DFT results

formula, symmetry, system, expt., functional, remark, result
anti-CdCl2-type cesium oxide, -, -, volume = 33.10 Å³/atom (diffraction), r2SCAN+D3(BJ), -, mean atomic volume 33 Å3/atom
rubidium manganese telluride (RbMnTe2), "I-4m2, no. 119", +2% (100) biaxial strain, -, PBE, -, theoretical energy gap 0.0 eV
Sn2S2SeTe, "P3m1, no. 156", -1.5% axial strain along [0001] at fixed cross-section, -, LDA, -, DOS within ~0.4 eV of EF 0.272 states/eV per atom
magnesium zinc oxide (MgZnO2), "R-3m, no. 166", "R-3m-ordered, unlike-pair fraction 50%", -, revTPSS, doubtful: it includes the strain energy of another functional's geometry, energy difference ΔE with respect to the R-3m arrangement having 25% dissimilar-atom pairs -1.173 meV per atom